Computed values

Task: estimate the DFT-PBE result for ordered PbZr0.5Hf0.5O3 [Pmm2].
Answer: unit-cell parameter a 4.155 angstrom, lattice parameter b 8.315 angstrom, c-axis lattice parameter 4.265 angstrom, calculated density 8.791 g/cm³, nearest-neighbor distance averaged over all atoms 2.149 angstrom and minimum first-shell coordination distance d_min of O 1.985 angstrom

Task: estimate the DFT-PBEsol result for Ba2AlTaO6 [Fm-3m].
Answer: bulk modulus B 176 GPa

Task: estimate the DFT-PBE result for a sheet of ZrPbPBr (+0.8% biaxial strain in its plane).
Answer: work function φ 4.17 eV

Q: What does PBE+D3(BJ) give for ordered InSe0.75S0.25 [P3m1] (biaxial ε∥ = +2%, (0001) plane)?
A: The volume is 29.4 Å^3/atom.

Task: estimate the DFT (LDA) result for TiGe [F-43m] (with the lattice vectors of SnGe).
Answer: Poisson's ratio (Hill) 0.456, polycrystalline longitudinal elastic wave velocity vl 3.217 km s⁻¹, speed of sound (shear waves, polycrystal) 0.919 km s⁻¹ and elastic Debye temperature θD 103.7 K

Task: estimate the DFT-PBEsol result for Mg4SeTe3 [Cm].
Answer: volume 31.7 Å^3/atom

As measured, unstrained Mg (hcp, P63/mmc) has a highest zone-centre phonon of 7.23 THz (290 K, Γ3+ mode, from force-constant fit to measured phonon data).
Task: estimate the MEAM (force field) result for hcp Mg [P63/mmc] (+3% biaxial strain in the (10-10) plane) (remark: without LO-TO splitting).
Answer: ω_max(Γ) 220 cm^-1

Q: What does DFT-PBEsol give for GaAlCO [P3m1] (uniaxial [0001] strain of +1.2%)?
A: The mean density of states in a window of roughly ±0.2 eV centred on EF is 0.086 states/eV per atom, the energy relative to the unstrained structure is 0.348 meV/atom and the applied uniaxial stress (σ > 0 for tension) is 0.787 GPa.

Measurements on CdTe (F-43m) find a band gap of 1.5 eV (bulk).
Q: What does HSE06@PBE give for CdTe [P63mc]?
A: The calculated lowest direct bandgap is 1.516 eV.

Task: estimate the PET-OMat-S (machine-learned potential) result for Co2Pt3Ni [C2/m].
Answer: volume 13.5 Å^3/atom

Q: What does MACE-MPA-0 (machine-learned potential) give for Zn4ZrP2As2 [P4/mmm] (remark: without LO-TO splitting)?
A: The ω_max(Γ) is 347 cm^-1.

Q: What does DFT-PBEsol give for GaAl2Sb3 [P3m1]?
A: The volume is 29.1 Å^3/atom.

Q: What does PET-MAD-S 1.6 (machine-learned potential) give for ordered InP0.5As0.5 [P-4m2]?
A: The volume is 27.0 Å^3/atom.

Task: estimate the DFT-PBE result for ordered Hf0.25Zr0.75S2 [I-42m] (at p = 1.5 GPa).
Answer: volumetric change -1.725 %

In experiments on unstrained Fe0.333Co0.333Ni0.333 (alloy, Fm-3m), the saturation moment per atom is 1.702 μB (5 K, SQUID magnetometry).
Task: estimate the DFT-PBE result for FeCoNi [P2/m] (+1.6% uniaxial strain along [001], other dimensions held).
Answer: net spin moment 1.65 μB/atom

Task: estimate the PET-OMat-S (machine-learned potential) result for MgCo6Ge3Si3 [P-6m2] (biaxial ε∥ = -2.4%, (0001) plane).
Answer: volume 12.1 Å^3/atom

Q: What does PET-OMAD-S (machine-learned potential) give for GeSi5 [C2/m] (uniaxial [010] strain of +2%)?
A: The energy relative to the unstrained structure is 2.986 meV/atom and the applied uniaxial stress (σ > 0 for tension) is 2.335 GPa.

Q: What does DFT-PBE give for NiAl7 [Cmmm] (-1% uniaxial strain along [100])?
A: The unit-cell parameter a is 7.594 angstrom, the lattice parameter b is 11.68 angstrom, the c-axis lattice parameter is 2.781 angstrom, the calculated density is 3.333 g/cm³, the nearest-neighbor distance averaged over all atoms is 2.624 angstrom and the minimum first-shell coordination distance d_min of Al is 2.570 angstrom.

Task: estimate the DFT-PBE result for WReO6 [P4/mmm] (remark: doubtful).
Answer: minimum first-shell coordination distance d_min of Re 1.887 angstrom

Measurements on ScN (Fm-3m) find a band gap of 0.9 eV.
Task: estimate the PBE0 result for layered hexagonal ScN.
Answer: calculated VBM–CBM gap 2.14 eV

Task: estimate the DFT (r2SCAN) result for a sheet of HfSnSe4.
Answer: work function φ 6.09 eV

Task: estimate the PW91 result for Na3Cr3GeO8 [P2/m].
Answer: calculated VBM–CBM gap 1.80 eV

Task: estimate the DFT-PBE result for Ge2GaSb3Se8 [C222] (remark: doubtful: it includes the strain energy of another functional's geometry).
Answer: ΔHf -0.12 eV atom⁻¹

Task: estimate the DFT (r2SCAN) result for Sr2CrVO6 [Fm-3m].
Answer: net spin moment 0.00 μB/atom